DFT results

With MACE-MPA-0+D3(BJ) (machine-learned potential), we obtain for K2Hg2AsSb (#187) an elastic constant C44 of 13.43 GPa.
Calculations on Fe2Pt3Ni3 (#115) with MACE-MPA-0 (machine-learned potential) yield an elastic constant C44 of 112.4 GPa, a Poisson's ratio (Voigt–Reuss–Hill average) of 0.320, a longitudinal wave speed c_L in a polycrystal of 4.951 km/s, a polycrystalline transverse sound velocity of 2.550 km/s and an elastic Debye temperature θ_D of 359.5 K.
Calculations on NbTaB2 (#123) with PET-MAD-S 1.6 (machine-learned potential) yield an elastic constant C44 of 113.1 GPa, a Poisson's ratio (Voigt–Reuss–Hill average) of 0.248, a longitudinal wave speed c_L in a polycrystal of 6.602 km/s, a polycrystalline transverse sound velocity of 3.821 km/s and an elastic Debye temperature θ_D of 547.1 K.
With CHGNet 0.3.0+D3(BJ) (machine-learned potential), we obtain for Mg2SSe (R3m) an elastic constant C44 of 3.84 GPa, a Poisson's ratio (Voigt–Reuss–Hill average) of 0.446, a longitudinal wave speed c_L in a polycrystal of 4.279 km/s, a polycrystalline transverse sound velocity of 1.335 km/s and an elastic Debye temperature θ_D of 157.0 K.
With MACE-MPA-0 (machine-learned potential), we obtain for ScGa2Al3N6 (#156) an elastic constant C44 of 55.87 GPa.
With PET-OMat-S (machine-learned potential), we obtain for YAlAs2 (#123) (same cell size and shape as ScAlAs2) an elastic constant C44 of 15.30 GPa and a Poisson's ratio (Voigt–Reuss–Hill average) of 0.333.
With EAM (force field), we obtain for CoNi2Cu2 (#166) an elastic constant C44 of 58.85 GPa, a Poisson's ratio (Voigt–Reuss–Hill average) of 0.295, a longitudinal wave speed c_L in a polycrystal of 5.169 km/s, a polycrystalline transverse sound velocity of 2.786 km/s and an elastic Debye temperature θ_D of 412.3 K.
Calculations on Tl5Sb4Bi (#119) with PET-OMAD-S (machine-learned potential) yield an elastic constant C44 of 20.14 GPa.
Calculations on fluorite-type SnO2 (same cell size and shape as ZrO2) with r2SCAN yield an elastic constant C44 of 12.88 GPa and a Poisson's ratio (Voigt–Reuss–Hill average) of 0.370. When unstrained SnO2 (P42/mnm) is measured, the Poisson's ratio is 0.29 (single crystal, Voigt-Reuss-Hill average of ultrasonic elastic constants).
With PBE, we obtain for Rh (#225) an elastic constant C44 of 187.6 GPa. Experimentally, it has a C44 of 184 GPa (fcc, 300 K).
Calculations on Al4PAs3 (#160) with GFN1-xTB (tight binding) yield an elastic constant C44 of 25.78 GPa, a Poisson's ratio (Voigt–Reuss–Hill average) of 0.306, an estimated Vickers hardness (empirical correlation) of 4.551 GPa, a longitudinal wave speed c_L in a polycrystal of 5.554 km/s, a polycrystalline transverse sound velocity of 2.934 km/s and an elastic Debye temperature θ_D of 350.9 K.
With PET-MAD-S 1.6 (machine-learned potential), we obtain for TaP (#109) an elastic constant C44 of 96.96 GPa, a Poisson's ratio (Voigt–Reuss–Hill average) of 0.258, a longitudinal wave speed c_L in a polycrystal of 5.170 km/s, a polycrystalline transverse sound velocity of 2.954 km/s and an elastic Debye temperature θ_D of 390.5 K.
With RPBE, we obtain for fcc Ag an elastic constant C44 of 38.04 GPa, a Poisson's ratio (Voigt–Reuss–Hill average) of 0.367, a longitudinal wave speed c_L in a polycrystal of 3.212 km/s, a polycrystalline transverse sound velocity of 1.473 km/s and an elastic Debye temperature θ_D of 185.8 K. When it is measured, the C44 is 45.4 GPa (fcc, single crystal, 298 K, adiabatic), the Poisson's ratio is 0.37 (polycrystal, 295 K), the longitudinal speed of sound is 3700 m/s, or 3.7 km/s (298 K, approximate typical value), the transverse speed of sound is 1610 m/s (298 K) and the Debye temperature is 225 K (fcc, bulk value).
With MACE-MPA-0 (machine-learned potential), we obtain for MgCaZnO3 (P3m1) an elastic constant C44 of 1.79 GPa.
With PET-MAD-S 1.6 (machine-learned potential), we obtain for Ba2CaWSe6 (#87) an elastic constant C44 of 4.33 GPa and a Poisson's ratio (Voigt–Reuss–Hill average) of 0.384.
With MEAM (force field), we obtain for Fe2CoNi2 (#166) an elastic constant C44 of 55.35 GPa, a Poisson's ratio (Voigt–Reuss–Hill average) of 0.339, a longitudinal wave speed c_L in a polycrystal of 5.824 km/s, a polycrystalline transverse sound velocity of 2.875 km/s and an elastic Debye temperature θ_D of 427.6 K.
With PET-MAD-S 1.6+D3(BJ) (machine-learned potential), we obtain for InGaTe2 (#160) an elastic constant C44 of 9.85 GPa.
Calculations on fluorite-type PtSn2 with PBEsol yield an elastic constant C44 of 23.62 GPa, a Poisson's ratio (Voigt–Reuss–Hill average) of 0.384, a longitudinal wave speed c_L in a polycrystal of 3.662 km/s, a polycrystalline transverse sound velocity of 1.588 km/s and an elastic Debye temperature θ_D of 189.5 K.
Calculations on TaSi3Ge4 (#115) with MACE-MPA-0 (machine-learned potential) yield an elastic constant C44 of 30.52 GPa.
With PET-OMat-S (machine-learned potential), we obtain for V2PdNiSi2 (R3m) an elastic constant C44 of 9.10 GPa, a Poisson's ratio (Voigt–Reuss–Hill average) of 0.436, a longitudinal wave speed c_L in a polycrystal of 5.288 km/s, a polycrystalline transverse sound velocity of 1.778 km/s and an elastic Debye temperature θ_D of 243.8 K.
With PBEsol, we obtain for MgLu2In (#225) an elastic constant C44 of 63.67 GPa and a Poisson's ratio (Voigt–Reuss–Hill average) of 0.294.
With PET-MAD-S 1.6 (machine-learned potential), we obtain for SrCaO2 (#166) (under an applied pressure of 4 GPa) an elastic constant C44 of 79.64 GPa.
Calculations on Hg2ZnS3 (#156) with PBE (remark: doubtful: the k-mesh, or the interpolation on it, may be too coarse) yield an elastic constant C44 of 16.99 GPa, a Poisson's ratio (Voigt–Reuss–Hill average) of 0.351, a longitudinal wave speed c_L in a polycrystal of 3.506 km/s, a polycrystalline transverse sound velocity of 1.678 km/s and an elastic Debye temperature θ_D of 193.2 K.
Calculations on TaZr2W4Al (#123) with MACE-MPA-0 (machine-learned potential) yield an elastic constant C44 of 50.65 GPa, a Poisson's ratio (Voigt–Reuss–Hill average) of 0.395, a longitudinal wave speed c_L in a polycrystal of 4.253 km/s, a polycrystalline transverse sound velocity of 1.772 km/s and an elastic Debye temperature θ_D of 229.4 K.